First-principles data

W2MoS6, Bi on the W site (site 1 of 2) in a sheet, 25% Bi-doped
functional: HSE03
remark: doubtful
calculated widest gap near the Fermi level: 0.327 eV
net spin moment of the cell: 0.500 μB
largest spin moment on one atom: 0.209 μB

α-quartz silica (#154)
functional: DFT (LDA)
remark: doubtful: it includes the strain energy of another functional's geometry
formation energy: -3.03 eV/atom
observed: formation enthalpy = -911 kJ/mol (α quartz, 298.15 K)

SnSi2 (#156), neutral vacancy on the Si sublattice (next to 1 Si and 3 Sn), supercell of 24 atoms
functional: DFT-r2SCAN
remark: doubtful
net spin moment of the cell: 0.235 μB
largest spin moment on one atom: 0.085 μB

YTaO4 (yttrium tantalate) (#119), (100) face, 8.0 Å thick film
functional: DFT-PBE
mean distance to the nearest neighbour: 1.982 Å
distance between the film's outermost nuclei: 6.924 Å
shortest distance between two atoms: 1.827 Å

L10 MnGa (#123), (110) face, 13.4 Å thick film
functional: DFT-PBE
density of states within about 0.2 eV of the Fermi level: 0.621 states/eV per atom
spin polarisation near the Fermi level: -14.17 %
largest spin moment on one atom: 3.168 μB

SnGe2SiO8 (#3)
functional: DFT-PBEsol
mean distance from Ge to its 6 nearest neighbours: 1.910 Å

WSeS (tungsten sulfoselenide) (#12)
functional: DFT (LDA)
calculated widest gap near the Fermi level: 0.941 eV
calculated gap between filled and empty levels: 0.941 eV
observed: WSeS (P3m1): optical gap = 1.84 eV (film, 1 layer, photoluminescence band centre)

In5AlAs6 (#1), neutral Al on the As site (site 1 of 6), vs. pure elements, 24 atoms/cell
functional: RPBE
remark: doubtful: it includes the strain energy of another functional's geometry
formation energy: 2.11 eV

MoReS3Te (#156), Se on the Te site, 1 of 4 replaced
functional: rev-vdW-DF2
remark: doubtful: it includes the strain energy of another functional's geometry
substitution energy: -0.85 eV

SiC (silicon carbide) (#194), (10-10) face, 9.9 Å thick film
functional: non-SCC DFTB (tight binding)
surface energy: 1.44 J/m2
observed: SiC (phase not stated): mean surface energy = 2.8 J/m² (ceramic)

Ti2MoIrSi4 (#6)
functional: DFT-PBE
lattice constant a: 4.841 Å
lattice constant b: 3.853 Å
lattice constant c: 6.200 Å

AlIn7Ga4Te2Se10, freestanding sheet
functional: PBE+D4
calculated band gap: 1.50 eV

zincblende tin carbide
functional: PET-OMat-S (machine-learned potential)
volume: 16.4 Å³/atom

ZnSiCS (#160), freestanding sheet, thickness of 2 layers
functional: vdW-DF-C09
remark: doubtful
work function: 3.77 eV

TaAsO (#14), (010) face, 5.6 Å thick film
functional: DFT-PBEsol
ionization energy: 4.74 eV

Fe6CoPtPd2Ni2 (#8)
functional: PET-OMat-S (machine-learned potential)
transverse speed of sound in a polycrystal: 2.690 km/s
elastic Debye temperature: 384.3 K

HfZrO4 (HZO) (#59)
functional: DFT-PBEsol
lattice constant a: 3.569 Å
lattice constant b: 3.569 Å
lattice constant c: 10.31 Å
density: 8.440 g/cm³
mean distance to the nearest neighbour: 2.067 Å
shortest distance between two atoms: 2.061 Å

rocksalt lutetium monoselenide, (110) face, 7.8 Å thick film
functional: PET-OMat-S (machine-learned potential)
surface energy: 0.60 J/m2

MgZn7O8 (P3m1), neutral H interstitial, 48-atom cell
functional: optB88-vdW
remark: doubtful
calculated widest gap near the Fermi level: 0.906 eV

PbCaTi2O6 (#121)
functional: MACE-MPA-0 (machine-learned potential)
highest zone-centre vibration of the computed cell: 777.0 cm⁻¹

chalcopyrite zinc germanium arsenide, Se on the As site, 1 of 16 replaced
functional: DFT-PBE
lattice constant a: 5.778 Å
lattice constant c: 11.39 Å
mean distance from the doped site to its 4 nearest neighbours: 2.579 Å
change in volume per atom: 1.121 %

chalcopyrite BeSiAs2, (110) face, 15.1 Å thick film
functional: LAK
ionization energy: 5.46 eV

EuRu4P12 (Im-3), Os substituting for Ru, 1 in 8
functional: DFT (LDA)
substitution energy: 0.34 eV

SnSSe (#156), freestanding sheet, thickness of 2 layers
functional: DFT-HSE06
calculated band gap: 1.61 eV
observed: SnSSe (alloy, P-3m1): band gap = 1.59 eV (nanostructure, diffuse reflectance)

K2Li8TaNbO10 (#1)
functional: SevenNet-0 (machine-learned potential)
transverse speed of sound in a polycrystal: 3.206 km/s
elastic Debye temperature: 470.8 K

Pb2TeS (#123)
functional: HSEsol
remark: doubtful: it includes the strain energy of another functional's geometry
energy of mixing from PbS and PbTe in the Fm-3m structure: 95.51 meV/atom

Ta5Sb3As (#8)
functional: PET-OMAD-S (machine-learned potential)
transverse speed of sound in a polycrystal: 2.309 km/s
elastic Debye temperature: 282.1 K

Ta2SeS4 (#12)
functional: PBE+D3(BJ)
density: 6.746 g/cm³
mean distance to the nearest neighbour: 2.433 Å
lattice constant a: 15.63 Å
lattice constant b: 3.377 Å
lattice constant c: 5.564 Å
β of the conventional cell: 107.5 °

AlTaO4 (Pbcn), (010) surface, 11.3 Å film
functional: PBE0@PBE
electron affinity: 2.67 eV

Cs2Hg3S4 (Ibam), Ba substituting for Cs, 25% Ba
functional: DFT-PBEsol
lattice constant a: 6.530 Å
lattice constant b: 11.15 Å
lattice constant c: 14.06 Å
mean distance from the doped site to its 6 nearest neighbours: 3.235 Å
change in volume per atom: -0.949 %

In4TeSeS2 (#6), freestanding sheet, thickness of 2 layers
functional: r²SCAN+D4
remark: doubtful
hole mass (harmonic mean over directions): 3.502 m_e

In3GaSe3S, freestanding sheet
functional: DFT-PBEsol
energy of mixing from In3GaSe4 and In3GaS4 as such sheets: 0.334 meV/atom